Calculated properties

lanthanum iron silicide (La2Fe13Si4) in R3m, rhombohedral was studied in DFT-PBE, where its magnetization M equals 1.26 μB per atom.
1T-iridium ditelluride was studied in r²SCAN+rVV10, where its D_calc equals 10.17 g/cm3, its cohesive energy per atom equals 4.51 eV atom⁻¹ and its Fermi-level density of states equals 0.566 per eV per atom. Experiment gives IrTe2 (P-3m1) a density of 10.3 g/cm³ (X-ray density).
magnesium palladium fluoride (MgPdF6) in P21/c, monoclinic was studied in r²SCAN+rVV10, where its bulk modulus equals 34 GPa.
scandium zirconium arsenide (ScZr3As4) in P4/mmm, tetragonal was studied in DFT-r2SCAN, where its magnetization M equals 0.00 μB per atom.
barium chromium ruthenium oxide (Ba2CrRuO6) in P63mc, hexagonal (transition: Curie) was studied in r²SCAN fit to orders, mean field, where its mean-field TC from exchange constants fitted to the energies of magnetic configurations equals 1165 K.
Within DFT-PBE, AlAsO4 in I41md is found to have a shear elastic modulus of 129.8 GPa and a Young's modulus (Y) of 319 GPa.
potassium gadolinium copper selenide (KGd2CuSe4) in Cmcm, orthorhombic was studied in r²SCAN+rVV10, where its maximum local magnetic moment equals 6.98 μB, its spontaneous magnetization equals 0.00 T and its FM stabilisation energy against the most favourable competing order equals -4 meV per magnetic atom.
Within DFT-r2SCAN, cesium barium bromide (CsBaBr3) in Cmcm, orthorhombic is found to have a mean atomic volume of 42.3 Å³/atom.
lithium gold oxide (LiAu5O8) in P-4m2, tetragonal was studied in DFT-r2SCAN, where its bulk modulus equals 145 GPa.
NiGeTe in Pca21, orthorhombic was studied in r²SCAN+rVV10, where its D_calc equals 7.81 g/cm3, its energy relative to the most stable decomposition products equals 66 meV atom⁻¹, its cohesive energy per atom equals 3.98 eV atom⁻¹ and its Fermi-level density of states equals 0.17 per eV per atom.
Within r²SCAN+rVV10, tristrontium uranate in P21/c, monoclinic is found to have a shear elastic modulus of 46 GPa and a Young's modulus (Y) of 120 GPa.
Na2CrO4 in Cmcm was studied in r²SCAN+U, where its mean atomic volume equals 13.5 Å³/atom. When it is measured, the volume is 13.84 Å³/atom (diffraction).
sodium manganese titanium iodide (NaMnTiI7) in P63mc, hexagonal was studied in DFT-PBE, where its D_calc equals 2.89 g/cm3, its energy relative to the most stable decomposition products equals 81 meV atom⁻¹ and its cohesive energy per atom equals 2.64 eV atom⁻¹.
Within DFT-HSE06, Ag2K5Se2Cl3 in I4/mmm, tetragonal is found to have a calculated minimum vertical gap between the valence and conduction bands of 1.80 eV.
Within DFT-HSE06, Lu2Bi2Hf3S12 in P1 is found to have a calculated minimum vertical gap between the valence and conduction bands of 2.66 eV.
Within DFT-r2SCAN, cobalt ruthenium phosphide (Co5Ru3P4) in Pm, monoclinic is found to have a formation enthalpy of -0.47 eV atom⁻¹.
Within DFT-r2SCAN, strontium copper sulfide (Sr13Cu2S5) in P3m1, trigonal is found to have a D_calc of 3.22 g/cm3, an energy relative to the most stable decomposition products of 25 meV atom⁻¹, a cohesive energy per atom of 3.52 eV atom⁻¹ and a Fermi-level density of states of 0.53 per eV per atom.
ThFeI5Cl in P1, triclinic was studied in r²SCAN+U, where its magnetization M equals 0.00 μB per atom.
Within DFT-r2SCAN, U2BN in R-3m, rhombohedral is found to have a formation enthalpy of -0.76 eV atom⁻¹.
Within r²SCAN+rVV10, MnBaSiTe4 in I-4, tetragonal is found to have a magnetization M of 0.00 μB per atom.
Within DFT-PBE, LiTaW3B5 in P-1 is found to have a D_calc of 12.70 g/cm3, an energy relative to the most stable decomposition products of 25 meV atom⁻¹ and a cohesive energy per atom of 7.05 eV atom⁻¹.
Ba2XeO6 in Fm-3m was studied in DFT-PBE, where its D_calc equals 5.60 g/cm3, its energy relative to the most stable decomposition products equals 227 meV atom⁻¹ and its cohesive energy per atom equals 3.53 eV atom⁻¹.
Within r²SCAN linear response, mercury iridium oxide (HgIr2O6) in C2/m, monoclinic is found to have a magnon bandwidth from linear-response theory of 352 meV, a Curie-Weiss temperature from linear response of 110 K and a magnon velocity from linear response of 51.6 km/s.
KF in Fm-3m (gap: G0W0) was studied in the Bethe-Salpeter equation (on r²SCAN's bands, from G0W0's gap), where its calculated energy of the lowest optically active exciton (with Eg from G0W0) equals 8.85 eV.
Within DFT-r2SCAN, potassium silver fluoride (KAg2F7) in C2, monoclinic is found to have a D_calc of 4.08 g/cm3 and a cohesive energy per atom of 2.86 eV atom⁻¹.
KGaS2 in I-42d was studied in DFT-PBE, where its mean atomic volume equals 26.3 Å³/atom.
Within r²SCAN+rVV10, rubidium palladium iodide (Rb2PdI5) in C2/m, monoclinic is found to have a magnetization M of 0.00 μB per atom.
sodium thallium indium telluride (Na2TlInTe4) in I-4, tetragonal was studied in DFT-HSE06, where its magnetization M equals 0.00 μB per atom.
Within DFT-r2SCAN, Tl-2201 in I4/mmm, tetragonal is found to have a maximum local magnetic moment of 0.46 μB, a spontaneous magnetization of 0.00 T, a spin polarization ratio at the Fermi energy (absolute value) of 0.0 % and a FM stabilisation energy against the most favourable competing order of -37 meV per magnetic atom.
Within DFT-HSE06, Cs2AgNiF6 in P4/mmm is found to have a formation enthalpy of -2.23 eV atom⁻¹.
Within PBE against the same structure, potassium tetrafluorozincate in Fd-3m, cubic (compare: structure) is found to have an E_PBE − E_PBE(lower structure in the trial's report) of 65 meV atom⁻¹.
sodium europium scandium oxide (Na2EuScO4) in R-3m, rhombohedral was studied in the Hubbard-I limit (on PBEsol, with multiplets scaled to measurement), where its charge transfer energy ΔCT from the occupied bands to the 4f shell equals 3.27 eV and its mean lanthanide oxidation state in the Hubbard-I limit equals 3.